We ran r²SCAN on a (001)-oriented surface of tetragonal CsMg4P3 in P4/mmm and found that its VBM depth below vacuum is 2.54 eV.
We ran HSE06 on monoclinic LiCa5V3O9 in Cm and found that its theoretical VBM–CBM gap is 1.29 eV.
When monoclinic Sc2HfO5 in C2/c is calculated with r²SCAN, the ΔE_f is -3.81 eV atom⁻¹.
When rhombohedral AlV3O6 in R-3 is calculated with r²SCAN, the bulk modulus B is 212 GPa.
We ran r2SCAN+rVV10 on rhombohedral Cs2Sc5S6 in R-3m and found that its density is 3.74 g cm⁻³, its energy relative to competing phases is 73 meV/atom and its cohesive energy of the solid is 5.06 eV atom⁻¹.
We ran r²SCAN on Ga in dilute solid solution in orthorhombic scandium digermanide in Fddd and found that its solution energy of Ga is 0.04 eV, its solution enthalpy ΔH_sol of Ga at the solid solubility limit is 0.13 eV, its volume change per Ga solute atom is 1.6 Å^3 and its change in heat of solution ΔH_sol on going from the elemental reference to saturation is 0.09 eV.
When a (011)-oriented surface of orthorhombic Pt6Cu5As in Immm is calculated with r²SCAN, the surface energy γ is 1.50 J/m².
When orthorhombic lanthanum monosilicide in Cmcm is calculated with r²SCAN, the atomic volume is 25.9 Å3/atom. As measured, LaSi (Pnma) has a volume of 25.16 Å³/atom (diffraction).
When orthorhombic AgInSeS in I212121 is calculated with r2SCANh, the theoretical VBM–CBM gap is 1.25 eV.
We ran r²SCAN on orthorhombic Fe2AlB2 in Pbam and found that its maximum local magnetic moment is 1.59 μB, its magnetization is 0.78 T, its magnitude of the spin polarization at the Fermi level is 85 % and its energetic preference for ferromagnetism over the lowest-lying alternative ordering is 52 meV per magnetic atom. As measured, Fe2AlB2 (orthorhombic Fe2AlB2 type, Cmmm) has a saturation moment per atom of 0.5 μB (powder, SQUID magnetometry). As measured, Fe2AlB2 (Cmmm) has an ordered moment of 1.22 μB (for Fe, 5 K, SQUID saturation magnetization per Fe atom).
When orthorhombic CuAu2TaTe4 in Pma2 is calculated with HSE06 with spin-orbit coupling, the ΔE_g (smallest vertical gap minus band gap, HSE06 with SOC) is 0.01 eV and the HSE06 energy gap without minus with spin-orbit interaction is 0.15 eV.
We ran r2SCAN+D4 on trigonal copper ditelluride in P-3m1 and found that its ΔE_f is 0.00 eV atom⁻¹.
When a (10-11)-oriented surface of rhombohedral Mg2Be17 in R-3m is calculated with r²SCAN, the H2 adsorption energy ΔE_ads in the molecular state from r2SCAN is -0.27 eV.
We ran r2SCAN+U on cubic Ca3Fe2Si3O12 in Ia-3d and found that its ΔE_f is -2.97 eV atom⁻¹. As measured, it has a formation enthalpy of -5778.1 kJ/mol, or -2.9943 eV/atom (andradite, 298.15 K).
We ran r²SCAN on a (11-24)-oriented surface of hexagonal ThAgZn in P63/mmc and found that its work function is 3.46 eV.
We ran r2SCAN+rVV10 on a (01-12)-oriented surface of trigonal KLa2AsSe2 in P-3m1 and found that its surface energy γ is 0.56 J/m².
We ran PET-MAD, on structures that it relaxed and DFT didn't on the (0001) surface of Zr2SnN in P63/mmc (remark: on the Zr side of (0001), nearest to Zr) and found that its MLIP activation barrier E_a for dissociation of adsorbed H2O at MLIP-optimized geometries is 0.29 eV and its transition-state energy for H2O dissociation (MLIP energies and geometries) is -0.43 eV.
When orthorhombic Ba2PbSi2O6(SO4) in Pnma is calculated with r²SCAN, the bulk modulus B is 66 GPa.
When tetragonal Be2BPN4 in I-4 is calculated with r2SCANh, the theoretical E_g (direct) is 5.12 eV, the density is 3.35 g cm⁻³ and the energy relative to competing phases is 29 meV/atom.
We ran r²SCAN on tetragonal CaY4Sb4Te in I4/m and found that its density is 5.51 g cm⁻³, its energy relative to competing phases is 39 meV/atom, its cohesive energy of the solid is 4.57 eV atom⁻¹ and its electronic density of states at the Fermi level N(E_F) is 0.07 per eV per atom.
We ran r2SCAN+D4 on monoclinic Te4S2O13 in Pm and found that its G is 16 GPa and its Young's modulus is 41 GPa.
When tetragonal Ru2Ta3O10 in P42/mnm is calculated with r²SCAN, the ΔE_f is -2.43 eV atom⁻¹.
When 1T-NbTe2 in P-3m1 is calculated with rev-vdW-DF2, the atomic volume is 26.5 Å3/atom. As measured, NbTe2 (C2/m) has a volume of 26.20 Å³/atom (diffraction).
When a (102)-oriented surface of orthorhombic titanium oxysulfate in Pnma is calculated with r²SCAN, the surface energy γ is 0.57 J/m².